Calculations on AsHMn2P2Sr2 (Cmcm) with r²SCAN yield a volume of 21.5 Å3/atom.
Calculations on BCo6Ni2 (P4/mmm) with r²SCAN yield a compression modulus of 196 GPa.
With r2SCAN+DMFT at 600 K with a fixed double counting, paramagnetic, we obtain for LaCo4Ni (P-6m2) (double counting: fixed, bands: r2scan, kelvin: 600) a gap in the paramagnetic DMFT spectral function of 0.0 eV, a largest screened local moment along one axis from paramagnetic DMFT of 0.60 μB and a largest equal-time local moment ⟨m_z²⟩^(1/2) from dynamical mean-field theory (DMFT) of 1.53 μB.
With AFQMC on cohesion (against r2SCAN), we obtain for MgN3ScZr (P3m1) an AFQMC correction to the cohesive energy of 0.05 eV atom⁻¹.
With r2SCAN+rVV10, we obtain for the (102) surface of Cs9TaAs8I6 (P4) (remark: perhaps lowered by a distortion) a surface energy of 0.24 J m-2.
With r²SCAN, we obtain for BiTa6W (Pm-3) a compression modulus of 206 GPa.
With rev-vdW-DF2, we obtain for NO2 (C2221) a volume of 13.3 Å3/atom. Measurements on NO2 (P21/c) find a volume of 13.54 Å³/atom (228 K, diffraction).
With HSE06, we obtain for CaBe(CO3)2 (P-421m) a calculated Eg of 6.98 eV.
With r2SCAN+rVV10, we obtain for Sn2Sb2Te5 (P-3m1) a strongest IR peak position of 36 cm^-1, an integrated intensity of the strongest infrared band of 8474 km/mol per formula unit, a total integrated infrared absorption intensity per unit volume of 36.21 km/mol per Å³, a fraction of the total IR intensity in the strongest line of 81 % and a highest zone-centre vibrational wavenumber excluding the longitudinal-optical (LO) shift of 162 cm^-1.
Calculations on Fe3AlIr2O9 (P63/mcm) with HSE06 yield a calculated minimum direct band gap of 1.19 eV.
Calculations on In4Mg3Te9 (C2) (light: sun, lifetime: 1, gap: HSE06, bands: semilocal) with AMSET (on r2SCAN's bands) yield an electron mobility μn in the solar cell of 214.1 cm2/V·s and a μh in the photovoltaic cell of 53.2 cm2/V·s.
With r²SCAN, we obtain for BaMnSbSe4 (P21/c) a maximum local moment m_max of 3.76 μB, a magnetisation μ0M of 0.00 T and an energy by which FM order is favored over the best competing order of -39 meV per magnetic atom.
With r²SCAN, we obtain for Fe3Rh2 (R-3m) an E_form of -0.16 eV atom⁻¹.
Calculations on HfNb2O5 (P-1) with r²SCAN yield a ρ of 6.57 g/cm3, an energy relative to competing phases of 86 meV/atom and an E_coh of 7.14 eV atom⁻¹.
With HSE06+D3, we obtain for CoSnF7 (P21/c) a net magnetic moment μ of 0.00 μ_B/atom.
With r²SCAN, we obtain for Al2O3 (Cmc21) a net magnetic moment μ of 0.00 μ_B/atom.